Simulation summary

At the r2SCAN+D3(BJ) level, AgGaP2Se6 (space group P-31c) (-0.5% biaxial strain in the (0001) plane) (remark: doubtful) shows a hole eff. mass (directional harmonic avg.) of 0.927 mₑ.
According to r2SCAN, Hf4ZrRh (space group P4/mmm) (-0.5% uniaxial strain along [001]) has an average strain perpendicular to the loading direction of 0.177 %.
At the OFR2 level, tetragonal Sr₄MgSe₅ (space group I4/mmm) shows a hole eff. mass (directional harmonic avg.) of 0.538 mₑ.
At the PET-OMAD-S (machine-learned potential) level, CrSi (space group P213) (+3% biaxial strain in the (111) plane) shows an E_strained − E_unstrained of 24.48 meV/atom and a mean in-plane stress σ_∥ (positive = tensile) of 10.65 GPa.
According to r2SCAN, cubic Sr₂NbIrO₆ (space group Fm3̄m) has an atomic volume of 13 Å³/atom.
According to HSE06, trigonal BiGaSO₆ (space group P312) (remark: doubtful: two programs disagree under PBEsol) has a calculated bandgap of 3.9 eV.
According to mBEEF, D024 TiPt3 (space group P63/mmc) has a density of states within about 0.4 eV of the Fermi energy of 0.490 states/eV per atom.
According to LDA, VMoSiC3 (space group P3m1) has a density of states within about 0.2 eV of the Fermi energy of 0.494 states/eV per atom.
According to PET-OMat-S (machine-learned potential), hexagonal IrCo₅ (space group P6̄2m) has a formation energy from the elements of 0.0 eV per atom.
At the HSE12s level, Fe5Pt4Ni (space group P4/mmm) shows a net magnetic moment μ of 1.9 μB per atom.
At the r2SCAN level, tetragonal Sc₂PtCu₂ (space group I4/mmm) (uniaxial [110] strain of -1.6%) shows an atomic volume of 16 Å³/atom.
According to rigid-ion Morse (force field), rhombohedral Mg₄Zn₃O₇ (space group R3m) (biaxially strained by -1.5% in the (112̄0) plane) has an E_strained − E_unstrained of 4.839 meV/atom and a mean in-plane stress σ_∥ (positive = tensile) of -5.659 GPa.
At the WC level, tetragonal CoPt₃Al₁₂ (space group P4/mmm) (biaxially strained by -1.5% in the (001) plane) shows a density of states within about 0.4 eV of the Fermi energy of 0.403 states/eV per atom.
According to r2SCAN+SOC, HfZr2CoNi2Al3 (space group Amm2) (+1% biaxial strain in the (001) plane) has a density of states within about 0.2 eV of the Fermi energy of 0.631 states/eV per atom, an E_strained − E_unstrained of 2.243 meV/atom and a mean in-plane stress σ_∥ (positive = tensile) of 2.291 GPa.
At the PBEsol level, monoclinic CoPt₄Ni₃Si₄ (space group Pm) (biaxially strained by -3% in the (001) plane) shows a density of states within about 0.4 eV of the Fermi energy of 0.283 states/eV per atom, an E_strained − E_unstrained of 21.16 meV/atom and a mean in-plane stress σ_∥ (positive = tensile) of -8.852 GPa.
According to r2SCAN, La4AsS7 (space group P-4m2) has a density of states within about 0.4 eV of the Fermi energy of 0.172 states/eV per atom.
At the PBEsol level, SrGeP2O8 (space group C2/m) (-1.2% biaxial strain in the (001) plane) shows an atomic volume of 12 Å³/atom. In experiments on unstrained SrGeP2O8 (C2/c), the volume is 12.17 Å³/atom (293 K, diffraction).
According to r2SCAN, rhombohedral Y₄SeO₂ (space group R3̄m) has a B_0 of 92 GPa.
At the LDA level, rhombohedral F (space group R3̄m) (remark: doubtful) shows a hole eff. mass (directional harmonic avg.) of 4.939 mₑ.
According to rev-vdW-DF2, monoclinic Sb₃AsS₆ (space group P2₁/m) has an atomic volume of 24 Å³/atom.
At the MACE-MPA-0 (machine-learned potential) level, B5PAs3Sb (space group R3m) (-0.5% biaxial strain in the (0001) plane) shows an E_strained − E_unstrained of 0.672 meV/atom and a mean in-plane stress σ_∥ (positive = tensile) of -1.470 GPa.
At the HISS level, Hf3InP (space group Cmcm) (+0.8% uniaxial strain along [010]) shows a calculated bandgap of 0.0 eV.
At the GLLB-SC level, OII-HfO₂ (biaxially strained by +3% in the (001) plane) shows a hole eff. mass (directional harmonic avg.) of 1.003 mₑ.
According to LDA, monoclinic WSe₂ (space group P2₁/m) (remark: doubtful) has a density of states within about 0.2 eV of the Fermi energy of 0.185 states/eV per atom.
According to PBEsol, orthorhombic GaAl₃P₄ (space group Pmm2) (biaxially strained by -1.5% in the (100) plane) has a lattice parameter a of 3.905 Å, a unit-cell parameter b of 7.615 Å, a lattice parameter c of 5.374 Å, a mass density of 2.853 g cm⁻³, a mean nearest-neighbour distance of 2.342 Å and a shortest bond length from Ga to its first coordination sphere of 2.339 Å.
According to r2SCAN+D3(BJ), C20H16Br4FeS8Se8 (space group P-1) (-1.6% biaxial strain in the (010) plane) has a calculated bandgap of 0.0 eV.
According to vdW-DF-cx, Cs2AgBiCl6 double perovskite (space group Fm-3m) has an atomic volume of 31 Å³/atom. Experiment gives Cs2AgBiCl6 (Fm-3m) a volume of 31.43 Å³/atom (293 K, diffraction).
At the BEEF-vdW level, orthorhombic Eu₂CuAu₃Pb₄ (space group C222) shows a net magnetic moment μ of 1.4 μB per atom.
According to PBEsol, orthorhombic Mn₂SnPb₃ (space group Fmm2) has an atomic volume of 22 Å³/atom.
According to PET-OMat-S (machine-learned potential), cubic SmAgO₃ (space group Pm3̄m) has a speed of sound (longitudinal, polycrystalline) of 5.199 km/s, an aggregate shear-wave velocity V_S of 2.312 km/s and a θ_D^el of 327.6 K.
According to LDA, trigonal Au₂Pt₇ (space group P3̄1m) has a second-order elastic constant C33 of 398.1 GPa, a second-order elastic constant C44 of 40.16 GPa, a ν_H of 0.402, a speed of sound (longitudinal, polycrystalline) of 4.101 km/s, an aggregate shear-wave velocity V_S of 1.664 km/s and a θ_D^el of 226.5 K.
According to PBEsol+D3, Cs3H2F (space group I4/mmm) has an atomic volume of 28 Å³/atom.